Calculated properties

Formula, Symmetry, Case, Method, Result, experimental value
NbAg3Se2Te2, "Cmm2, #35", -, r2SCAN, length of lattice vector a 8.671 Å; b 9.171 Å; c-axis lattice parameter 6.296 Å; calculated density 5.503 g/cm^3; ⟨dNN⟩ 2.590 Å, -
Ta3Nb4, I4/mmm, -1.5% biaxial strain in the (110) plane, r2SCAN, length of lattice vector a 3.312 Å; c-axis lattice parameter 22.75 Å; calculated density 12.18 g/cm^3; ⟨dNN⟩ 2.815 Å; minimum first-shell coordination distance d_min of Nb 2.808 Å; maximum first-shell Nb–neighbour separation r_max 2.889 Å, -
Hf3Si2, "P4/mbm, #127", -2% biaxial strain in the (110) plane, r2SCAN, length of lattice vector a 6.979 Å; c-axis lattice parameter 3.588 Å; calculated density 11.25 g/cm^3; ⟨dNN⟩ 2.598 Å; minimum first-shell coordination distance d_min of Hf 2.664 Å; maximum first-shell Hf–neighbour separation r_max 2.792 Å, "unstrained Hf3Si2 (P4/mbm): a = 6.982 Å (powder, Debye-Scherrer X-ray diffraction); unstrained Hf3Si2 (U3Si2 type, P4/mbm): density 10.92 g/cm³"
ordered Ga0.5Al0.5N, "R-3m, #166", +1.5% uniaxial strain along [0001], r2SCAN, length of lattice vector a 2.916 Å; c-axis lattice parameter 29.09 Å; calculated density 5.802 g/cm^3; ⟨dNN⟩ 2.064 Å; minimum first-shell coordination distance d_min of Al 2.043 Å; maximum first-shell Al–neighbour separation r_max 2.054 Å, -
Mg3CdTe4, P-43m, -, r2SCAN, length of lattice vector a 6.484 Å; calculated density 4.238 g/cm^3; ⟨dNN⟩ 2.802 Å; minimum first-shell coordination distance d_min of Te 2.796 Å; maximum first-shell Te–neighbour separation r_max 2.844 Å, -
Pt2VS3Se3, "P3m1, #156", -, rVV10, length of lattice vector a 3.626 Å; c-axis lattice parameter 16.09 Å; calculated density 7.015 g/cm^3; ⟨dNN⟩ 2.487 Å, -
AlIn2ScN4, "C2/m, #12", -, r2SCAN, length of lattice vector a 10.49 Å; b 3.171 Å; c-axis lattice parameter 5.497 Å; calculated density 6.594 g/cm^3; ⟨dNN⟩ 2.177 Å; conventional-cell β 100.1 deg, -
In2Ni3Se2, "R-3m, #166", at 4 GPa, r2SCAN, length of lattice vector a 5.335 Å; c-axis lattice parameter 13.97 Å; calculated density 8.151 g/cm^3; ⟨dNN⟩ 2.393 Å; minimum first-shell coordination distance d_min of Se 2.258 Å; maximum first-shell Se–neighbour separation r_max 2.258 Å, "In2Ni3Se2 (R-3m) at ambient pressure: a = 5.42, c = 14.214 Å (powder XRD)"